With PBEsol+D3, we obtain for InGa3As2Sb2 in Amm2 (at 8 GPa) a volume per atom of 24.3 Å^3/atom.
With TM, we obtain for AuCa2 in No. 139 a volume per atom of 28.7 Å^3/atom.
Calculations on ordered Mg0.2Cd0.8O in No. 87 (-2% biaxial strain in the (100) plane) with SevenNet-0 (machine-learned potential) yield a volume per atom of 12.7 Å^3/atom.
In the lab, PdSe2 (Pbca) shows a volume of 21.20 Å³/atom (diffraction). With r2SCAN-L, we obtain for 1T-PdSe2 a volume per atom of 20.9 Å^3/atom.